Computed values

At the PBEsol+U level, Ti6O [Cmmm] shows an average volume per atom of 15.4 Å³/atom. Experiment gives Ti6O (P-31m) a volume of 15.43 Å³/atom (diffraction).
According to r2SCAN0, cubic sodium lutetium oxide (Na3LuO3) [Pm-3m] has an average volume per atom of 13.6 Å³/atom.
At the HSE level, TaMnIrAl [F-43m] shows an average volume per atom of 14.0 Å³/atom.
At the GGA-PBEsol level, orthorhombic strontium yttrium silver selenide (SrYAgSe3) [Cmcm] shows an average volume per atom of 24.6 Å³/atom.
At the r2SCAN+D3(BJ) level, monoclinic platinum sulfide (PtS2) [C2/m] shows an average volume per atom of 19.1 Å³/atom. In the lab, PtS2 (P-3m1) shows a volume of 18.26 Å³/atom (diffraction).
At the DFT-LDA level, tetragonal calcium tin arsenide (CaSnAs2) [I-42d] shows an average volume per atom of 27.7 Å³/atom.
According to HISS, FeCo3Pd2 [P2/m] (remark: doubtful: the cell isn't fully relaxed) has an average volume per atom of 13.8 Å³/atom.
According to HSE, orthorhombic intermetallic NbCr3 [Immm] has an average volume per atom of 12.9 Å³/atom.
According to r2SCAN+rVV10, KLa2FeO6 [R-3] has an average volume per atom of 13.8 Å³/atom.
At the HSE level, cubic intermetallic Co2MnSn [Fm-3m] (remark: doubtful) shows an average volume per atom of 15.0 Å³/atom. Measurements on it find a volume of 13.57 Å³/atom (diffraction).
At the optPBE-vdW level, Rb2BiSbO4 [C2] (+1.5% uniaxial strain along [100]) shows an average volume per atom of 21.7 Å³/atom.
At the r²SCAN level, tetragonal BAl4N2As3 [I-4m2] shows an average volume per atom of 15.3 Å³/atom.
According to GGA-PBEsol, tetragonal intermetallic Y2RuNi [P4/mmm] has an average volume per atom of 18.7 Å³/atom.
At the r²SCAN level, TiVRu2Si4 [P4/mmm] shows an average volume per atom of 13.0 Å³/atom.
At the GGA-PBEsol level, hexagonal intermetallic CdAg6Al [P-6m2] shows an average volume per atom of 16.8 Å³/atom.
According to PET-OMAD-S (machine-learned potential), Cs2KIrBr6 [Fm-3m] has an average volume per atom of 34.0 Å³/atom.
At the rVV10 level, monoclinic ordered SnS1.5Te0.5 [Pm] shows an average volume per atom of 26.6 Å³/atom.
According to BEEF-vdW, Na2AgAsTe4 [I-4] has an average volume per atom of 33.7 Å³/atom.
At the HSE level, monoclinic Ag2CdGeTe2Se2 [C2] shows an average volume per atom of 29.4 Å³/atom.
According to HSE, trigonal calcium manganese arsenide (CaMn2As2) [P-3m1] (ε_biax = +3% in the (0001) plane) (remark: not the ground state) has an average volume per atom of 24.0 Å³/atom.
At the HISS level, orthorhombic titanium niobium tungsten nitride (TiNb2WN4) [Pmm2] shows an average volume per atom of 9.9 Å³/atom.
According to r2SCAN+D3(BJ), cubic intermetallic MgGa2 [Fd-3m] has an average volume per atom of 18.2 Å³/atom. In the lab, MgGa2 (P63/mmc) shows a volume of 19.01 Å³/atom (diffraction).
At the HSE06+D3 level, trigonal ordered GaTe0.75Se0.25 [P3m1] shows an average volume per atom of 29.4 Å³/atom.
At the GGA-PBEsol level, rhombohedral intermetallic Rb2KAu3Bi2 [R-3m] (at p = 2 GPa) shows an average volume per atom of 29.6 Å³/atom.
At the GGA-PBEsol level, cubic intermetallic RuAl3 [Pm-3n] shows an average volume per atom of 14.4 Å³/atom.
At the GGA-PBEsol level, Mg2AgZn3 [R-3m] shows an average volume per atom of 16.4 Å³/atom.
At the PBEsol+D3(BJ) level, orthorhombic In4NAs3 [Amm2] shows an average volume per atom of 23.7 Å³/atom.
According to optB86b-vdW, orthorhombic intermetallic Hf2Pd3Pt3 [Fmmm] has an average volume per atom of 15.9 Å³/atom.
At the r²SCAN level, orthorhombic CuAsTe [Pnma] shows an average volume per atom of 24.7 Å³/atom.
At the GAM level, hexagonal NaClF2 [P6_3/mmc] shows an average volume per atom of 17.5 Å³/atom.
At the GGA-PBEsol level, In4GaAs4Sb [I-4m2] (+1.5% biaxial strain in the (001) plane) shows an average volume per atom of 28.6 Å³/atom.
At the r²SCAN level, rhombohedral intermetallic LiCaRuGa3 [R3m] shows an average volume per atom of 17.5 Å³/atom.